Calculated properties

compound & space group & measured & method & remark & formation enthalpy [eV atom⁻¹] \\
\hline
BiCu$_{2}$S$_{3}$ & P2$_{1}$/c, no. 14 & - & PBEsol & - & -0.23 \\
ordered GaP$_{0.5}$As$_{0.5}$ & Cm, no. 8 & - & PBEsol & - & -0.35 \\
BeCu$_{2}$Ni & P4/mmm, no. 123 & - & PW91 & - & -0.10 \\
ordered Cd$_{0.5}$Zn$_{0.5}$O & P3m1, no. 156 & - & PBE & - & -1.16 \\
PdCo$_{2}$Ru$_{2}$Si$_{10}$ & R3m, no. 160 & - & PBEsol & - & -0.43 \\
ScInO$_{3}$ & R3m, no. 160 & - & MACE-MPA-0 (machine-learned potential) & - & -2.65 \\
LaSrAgTeO$_{6}$ & F$\bar{4}$3m, no. 216 & - & MACE-MPA-0 (machine-learned potential) & - & -1.92 \\
MoW$_{2}$TaSi$_{8}$ & P2/m, no. 10 & - & LDA & doubtful: it includes the strain energy of another functional's geometry & -0.47 \\
NbGaC$_{2}$ & P6$_{3}$mc, no. 186 & - & PET-OMat-S (machine-learned potential) & - & 0.34 \\
Ca$_{5}$Si$_{3}$ & I4/mcm, no. 140 & formation enthalpy = -442.4 kJ/mol, or -0.5731 eV/atom (powder, 298 K, Knudsen effusion mass spectrometry and microbalance) & MACE-MPA-0 (machine-learned potential) & - & -0.49 \\
PbV2O4 & Cmmm & - & PBE+U & - & -1.99 \\
WN & C2/m, no. 12 & WN (phase not stated): formation enthalpy = -24 kJ/mol & PET-OMAD-S (machine-learned potential) & doubtful & -0.29 \\